Crystal  Symmetry  Case  Theory  Remark  Result  lab value
Na5AgSi2S7  C2/c  -  r2SCAN  -  ⟨V<sub>Bader</sub>⟩(Na) 9.9 Å^3; ⟨V<sub>Bader</sub>⟩(Ag) 24.8 Å^3; ⟨V<sub>Bader</sub>⟩(Si) 5.8 Å^3; ⟨V<sub>Bader</sub>⟩(S) 34.3 Å^3  -
strontium gold tin germanide (SrAu<sub>2</sub>SnGe)  P4/nmm  -  r2SCAN  -  N(E<sub>F</sub>) with SOC 0.35 per eV per atom  -
Ba7BiSe5  Cmcm  -  r²SCAN+rVV10  -  normalized volume derivative of the magnetic moment, (V/M)(dM/dV) 0.02; bulk modulus 33.5 GPa  -
C<sub>7</sub>H<sub>4</sub>Cu<sub>2</sub>N<sub>6</sub>  P2<sub>1</sub>2<sub>1</sub>2<sub>1</sub>  -  HSE06  -  theoretical direct band gap 3.02 eV; theoretical electronic band gap E<sub>g</sub> with SOC included 3.00 eV  -
barium nickel carbide (Ba<sub>4</sub>Ni<sub>3</sub>C<sub>5</sub>)  C2/m  -  r2SCAN  -  bare plasma frequency ω<sub>pl</sub> 1.36 eV; rms Fermi velocity ⟨v_F²⟩^(1/2) 2.11 ×10⁵ m/s; λ × ρ<sub>0</sub> 62.6 ×10⁻¹⁶ Ω m²; ω<sub>p</sub>,min 0.70 eV; largest intraband plasma frequency 1.83 eV; ρλ product along the best axis 37.5 ×10⁻¹⁶ Ω m²  -
C5H6N2S  C2/c  -  r²SCAN+rVV10  -  S-site V<sub>zz</sub> 19.8 ×10²¹ V/m²; η of the EFG at S 0.66; abs(C<sub>Q</sub>) for S 33.3 MHz; highest ν<sub>NQR</sub>(S) 17.8 MHz  -
lithium copper plutonium chloride (Li<sub>2</sub>CuPuCl<sub>8</sub>)  P-1  -  r²SCAN+U+rVV10  -  energy above the convex hull 61 meV/atom; density ρ 3.66 g/cm3; SOC-corrected formation energy -1.686 eV per atom  -
francium platinum antimonide (FrPtSb)  P2<sub>1</sub>/c  -  r²SCAN+rVV10  -  occupation n_5d per Pt atom 9.2; DOS-weighted average of E − E<sub>F</sub> over occupied Pt 5d states -2.87 eV; occupation n_5s per Sb atom 1.7; DOS-weighted average of E − E<sub>F</sub> over occupied Sb 5s states -9.36 eV; occupation n_5p per Sb atom 3.7; DOS-weighted average of E − E<sub>F</sub> over occupied Sb 5p states -2.62 eV  -
C<sub>5</sub>H<sub>11</sub>NO  Fdd2  -  r²SCAN+rVV10  -  V/N 7.7 A^3/atom  volume 8.20 Å³/atom (100 K, diffraction)
sodium silver fluoride (Na<sub>2</sub>AgF<sub>4</sub>)  P2<sub>1</sub>/c  -  r2SCAN  -  44 component of the elastic stiffness tensor in Voigt notation 21.6 GPa; 55 component of the elastic stiffness tensor in Voigt notation 17.8 GPa; 66 component of the elastic stiffness tensor in Voigt notation 11.5 GPa; 15 component of the elastic stiffness tensor in Voigt notation 4.9 GPa; 25 component of the elastic stiffness tensor in Voigt notation -0.4 GPa; 35 component of the elastic stiffness tensor in Voigt notation 16.6 GPa  -
barium nickel ruthenium arsenide (BaNiRuAs<sub>2</sub>)  I-4m2  -  r2SCAN  -  η of the EFG at Ru 0.00; abs(C<sub>Q</sub>) for Ru 16.7 MHz; highest ν<sub>NQR</sub>(Ru) 5.02 MHz; As-site V<sub>zz</sub> 3.95 ×10²¹ V/m²; η of the EFG at As 0.22; abs(C<sub>Q</sub>) for As 29.7 MHz  -
yttrium silver tin sulfide (YAgSnS<sub>3</sub>)  Pnma  -  r2SCAN  -  heat of formation -1.15 eV per atom  -
Sc-Rh-Cu compound Sc<sub>6</sub>RhCu<sub>2</sub>  Immm  -  r2SCAN  -  ρλ figure of merit along the worst transport axis 35.9 ×10⁻¹⁶ Ω m²  -
FrAgPuSe3  Cmcm  -  r²SCAN+rVV10  -  magnetic moment per atom 0.00 μB/atom  -
CuCr4GeS8  F-43m  -  r2SCAN  metallic, and in good metals electrons carry most of the heat  B/G 2.35; longitudinal wave velocity 5.77 km s⁻¹; speed of sound (transverse waves) 3.01 km s⁻¹; average elastic wave velocity v<sub>m</sub> 3.36 km s⁻¹; Debye temperature θ<sub>D</sub> 383 K; theoretical minimum κ<sub>L</sub> 0.96 W/m-K  -
calcium gold arsenide (Ca<sub>6</sub>Au<sub>5</sub>As)  Immm  -  r2SCAN  -  ⟨q<sub>Bader</sub>⟩(Ca) 1.40 e; ⟨q<sub>Bader</sub>⟩(Au) -1.33 e; ⟨q<sub>Bader</sub>⟩(As) -1.75 e  -
Ni-Pt-Zn compound Ni<sub>2</sub>PtZn<sub>2</sub>  C2/m  -  r2SCAN  -  N(E<sub>F</sub>) with SOC 0.68 per eV per atom; cohesive energy with SOC 3.70 eV per atom  -
Au-Al compound Au<sub>5</sub>Al<sub>3</sub>  Cm  -  r2SCAN  -  electronic density of states at the Fermi level N(E<sub>F</sub>) 0.21 per eV per atom  -
Sr-Zr-Cu-Al compound SrZrCu<sub>4</sub>Al<sub>2</sub>  P-6m2  -  r2SCAN  -  nearest-neighbour Cu–Al distance 2.50 Å; nearest-neighbour Zr–Cu distance 2.57 Å; nearest-neighbour Sr–Cu distance 3.14 Å  -
Sr-La-Ni compound SrLa<sub>2</sub>Ni  R3m  -  r2SCAN  -  real relative permittivity (n² − k²) at 633 nm -5.4; dielectric loss factor ε″ at 633 nm wavelength 12  -
C<sub>3</sub>H<sub>7</sub>BaN<sub>3</sub>O<sub>3</sub>S<sub>3</sub>  P2<sub>1</sub>/c  -  r²SCAN+rVV10  -  theoretical VBM–CBM gap 2.88 eV  -
MgCoP  P4/nmm  -  r2SCAN  -  occupation n_3d per Co atom 8.1; DOS-weighted average of E − E<sub>F</sub> over occupied Co 3d states -2.13 eV; occupation n_3p per P atom 4.3; DOS-weighted average of E − E<sub>F</sub> over occupied P 3p states -4.82 eV  -
La-Pd-Sn compound LaPd<sub>2</sub>Sn<sub>2</sub>  C2/m  -  r2SCAN  -  reflectivity at 450 nm 35 %; reflectivity at 550 nm 43 %; reflectivity at 633 nm 50 %; reflectivity at 650 nm 51 %  -
thallium zinc tin bromide (Tl<sub>2</sub>ZnSnBr<sub>6</sub>)  R-3  tin-119 Mössbauer spectra  r²SCAN+rVV10  -  tin isomer shift referenced to SnO<sub>2</sub> or CaSnO<sub>3</sub> 4.15 mm/s; tin quadrupole splitting Δ -0.19 mm/s; Sn-site V<sub>zz</sub> 2.27 ×10²¹ V/m²; η of the EFG at Sn 0.00  -
Er(NO$_3$)$_3$  P2$_1$/c, no. 14  -  r²SCAN+rVV10  -  in-plane effective electron mass m*<sub>e</sub>,∥ 2.9 m_e; m*<sub>DOS</sub> (electrons) 3.7 m_e; effective conduction band density of states (300 K) 1.8e+20 cm⁻³; ΔE to next CB 0.06 eV; effective mass of holes 11 m_e; in-plane m<sub>h</sub>* 8.6 m_e  -
Li3Mn3Ti2O10  P-1  -  r²SCAN+U  -  Néel temperature T<sub>N</sub> 56 K; T<sub>ord</sub> (mean field) 166 K; Curie–Weiss temperature 52 K; magnon bandwidth 34 meV; highest magnon speed 3.8 km s⁻¹  -
Mn6AlSi  P4/mmm  -  r2SCAN  -  real relative permittivity (n² − k²) at 633 nm 5.7; dielectric loss factor ε″ at 633 nm wavelength 22  -
barium calcium magnesium selenide (BaCaMgSe<sub>3</sub>)  Cmcm  -  r²SCAN+rVV10  elastically unstable  density ρ 4.32 g/cm3  -
InPa2Se6  C2/m  -  r²SCAN+rVV10  -  magnitude of the Pa spin magnetic moment with spin-orbit coupling 0.39 μB  -
BaBr<sub>2</sub>F<sub>8</sub>  I-4  -  r²SCAN shifted to the HSE06 gap  -  refractive index for 589 nm light polarised normal to the c axis 1.76; refractive index along the c axis at 589 nm 1.58  -
La-Mg-In compound La<sub>8</sub>Mg<sub>2</sub>In  C2/m  -  r2SCAN  -  CIELAB lightness L* 86; CIELAB red-green coordinate a* -1; CIELAB yellow-blue coordinate b* 2; chroma in the CIE L*a*b* colour space 2  -
SnSi<sub>2</sub>O<sub>6</sub>  C2/c  -  r²SCAN + spin-orbit coupling  -  spin-orbit-induced spin splitting in the valence band 0.00 meV; spin-splitting parameter α of the valence band 0.00 eV Å; energy separation of the spin-split conduction bands 0.00 meV; spin-splitting coefficient α for conduction electrons 0.00 eV Å  -